According to hybrid DFT (HSE06), an atomically thin sheet of Br2 Nb1 Se2 (P-1) (2L) has a theoretical direct gap Eg,dir of 1.886 eV.

According to HSE06+D3(BJ), the (100) surface plane of Al5 As4 P1 (Imm2) (4.0 Å thin film) has a theoretical direct gap Eg,dir of 2.735 eV.

Measurements on O1 S1 Th1 (P4/nmm) find an optical gap of 2.22 eV (at an unstated temperature, by optical absorption, on a single crystal). At the DFT (r2SCAN) level, the (100) surface plane of O1 S1 Th1 (P4/nmm) (9.8 Å thin film) shows a theoretical direct gap Eg,dir of 2.318 eV.

According to HSE06@PBE, the (001) surface plane of Ge1 O4 Sn1 (P21/c) (9.8 Å thin film) has a theoretical direct gap Eg,dir of 2.315 eV.

Measurements on GeO2 (P3121) find a band gap of 6.6 eV (hexagonal, quartz type). According to HSE06@PBE, α-quartz GeO2 (P3121) has a theoretical direct gap Eg,dir of 5.358 eV.

At the WC level, the (11-20) surface plane of Na2 Nb1 O6 Ta1 (R-3) (5.5 Å thin film) shows a theoretical direct gap Eg,dir of 3.374 eV.

In experiments on PbS (Fm-3m), the smallest direct gap is 0.41 eV (rocksalt, 300 K, direct). According to hybrid DFT (HSE06), galena (PbS) (Fm-3m) has a theoretical direct gap Eg,dir of 0.723 eV.

According to r²SCAN+D3(BJ), ThGeO4 (I41/amd) has a theoretical direct gap Eg,dir of 4.897 eV.